Calculated properties

At the HSE12s level, Hf2S6V in R-3, No. 148 shows a net magnetic moment of 0.15 μB per atom.

At the SevenNet-0 (machine-learned potential) level, Ir3Ag4Cu in P2/m (remark: without LO-TO splitting) shows a highest zone-center phonon frequency of 199 cm⁻¹.

At the SOGGA level, tetragonal LaVO4 in I41/amd shows a mean electron effective mass of 1.18 electron masses.

At the DFT (r2SCAN) level, CMgSc2Sn in P4/mmm, No. 123 shows a volume of 18.1 Å³ per atom.

In experiments on unstrained TaC (Fm-3m), the volume is 11.04 Å³/atom (diffraction). According to DFT (r2SCAN), rock-salt TaC in Fm-3m (-0.8% uniaxial strain along [110]) has a volume of 11.1 Å³ per atom.

At the DFT (PBEsol) level, BiCuIn2 in R3m, No. 160 ((0001)-plane biaxial strain: -1.2%) (remark: doubtful) shows an energy relative to the unstrained cell of 1.711 meV/atom.

According to MACE-MPA-0 (machine-learned potential), AgGeRhS4 in Imma, No. 74 (remark: without LO-TO splitting) has a highest zone-center phonon frequency of 359 cm⁻¹.

According to DFT (r2SCAN), CoCs2F6Li in P-3m1, No. 164 has a net magnetic moment of 0.40 μB per atom.

According to HSE06+D3(BJ), SbO2IF8 in P21/c (at 8 GPa) has a lowest optical phonon at the zone centre (negative if imaginary) of 68.14 cm⁻¹.

At the EV93 level, Mg3Pb2S4Se in R3m, No. 160 shows a mean electron effective mass of 0.95 electron masses.

At the hybrid DFT (HSE06) level, HfPd in Pmma, No. 51 (keeping the TiPd lattice) shows a density of states within about 0.4 eV of the Fermi level of 0.524 states/eV per atom.

At the PET-MAD-S 1.6 (machine-learned potential) level, Ge2Mg2S3Te in Cm shows a formation energy of -0.79 eV per atom.

According to DFT (PBEsol), ordered MnAl0.5Ga0.5 in P4/mmm, No. 123 has a density of 6.734 g/cm³, a mean distance to the nearest neighbour of 2.591 Å, a lattice constant a of 3.805 Å, a lattice constant c of 3.518 Å and a mean distance from the Al site to its 12 nearest neighbours of 2.624 Å.

Experimentally, unstrained AgCd (Pm-3m) has a volume of 18.46 Å³/atom (diffraction). At the DFT (r2SCAN) level, AgCd in Pm-3m (+0.75% biaxial strain in the (001) plane) shows a volume of 18.9 Å³ per atom.

Experiment gives IrW (Pmma) a = 4.452, b = 2.76, c = 4.811 Å (on the paper's own axes). According to DFT (r2SCAN), B19 IrW has a lattice constant a of 4.452 Å, a lattice constant b of 2.769 Å, a lattice constant c of 4.826 Å, a density of 20.99 g/cm³, a mean distance to the nearest neighbour of 2.720 Å and a shortest distance from Ir to its first shell of neighbours of 2.720 Å.

At the r2SCAN+D3(BJ) level, HfSe6Zr2 in P-31c, No. 163 ((0001)-plane biaxial strain: +1%) shows a mean electron effective mass of 0.56 electron masses.

According to DFT (LDA), Ga4IrRu3 in R-3m, No. 166 (remark: doubtful: it includes the strain energy of another functional's geometry) has a formation energy of -0.33 eV per atom.

At the MACE-MPA-0 (machine-learned potential) level, SnBi2ZrO6 in R3 (+1.5% shear strain between [0001] and [1-100]) shows an energy relative to the unstrained cell of 0.182 meV/atom and a shear stress of 0.233 GPa.

At the r2SCAN+D3(BJ) level, C8H6S2 in P21/c, No. 14 (-1.5% strain applied along the [001] axis) (remark: doubtful) shows a mean electron effective mass of 2.93 electron masses.

At the HSE06+BSE level, C8H14O4 in P1, No. 1 (pressurized to 0.5 GPa) shows a binding energy of the lowest direct exciton of 3.994 eV, an energy of the lowest bright exciton of 5.911 eV and a refractive index at 589 nm with excitons of 1.666.

At the hybrid DFT (HSE06) level, MnO8Ta3 in Cm, No. 8 (remark: not the ground state; doubtful: it includes the strain energy of another functional's geometry) shows a formation energy of -2.69 eV per atom.

According to WC, K2PbCl4 in C2/m (remark: without LO-TO splitting) has a highest zone-center phonon frequency of 224 cm⁻¹.

At the DFT (PBEsol) level, Si3C2Ge in Cm (+0.75% biaxial strain in the (001) plane) shows a longest distance from C to its first shell of neighbours of 2.046 Å and a strain normal to the (001) plane of -0.566 %.

According to DFT (PBEsol), Ag2CdGeSSe3 in Aem2, No. 39 has a formation energy of -0.27 eV per atom.

At the HSE06@PBE level, AlInO7Zn4 in P63/mmc, No. 194 (-0.8% strain applied along the [1-100] axis) shows a theoretical band gap of 3.08 eV.

At the DFT (r2SCAN) level, Mn3Sc2Ta in P4/mmm, No. 123 shows a theoretical band gap of 0.00 eV.

According to DFT (r2SCAN), CoFeIr2 in Pmmn, No. 59 (biaxially strained by +2% in the (001) plane, cell otherwise fixed) has a density of states within about 0.2 eV of the Fermi level of 1.128 states/eV per atom, a spin polarisation near the Fermi level of 10.93 % and a largest spin moment on one atom of 3.005 μB.

At the DFT (r2SCAN) level, ordered ZnS0.8Te0.2 in I-4, No. 82 shows a mean electron effective mass of 0.17 electron masses.

At the r2SCAN-L level, Co4MoTa5 in P4/mmm, No. 123 shows a volume of 14.7 Å³ per atom.

According to PET-OMat-S (machine-learned potential), CrNSc3 in Pm-3m, No. 221 (remark: not the ground state) has a longitudinal speed of sound in a polycrystal of 7.259 km/s, a transverse speed of sound in a polycrystal of 3.853 km/s and an elastic Debye temperature of 495.5 K.

At the PET-OMAD-S (machine-learned potential) level, Hg4SSe2Te in C2 shows a highest zone-centre vibration of the computed cell of 247.6 cm⁻¹ and an energy relative to the P-4m2 order of -0.848 meV/atom.

According to PET-OMAD-S (machine-learned potential), Pt7Y in Fm-3m, No. 225 has a lowest optical phonon at the zone centre (negative if imaginary) of 89.81 cm⁻¹.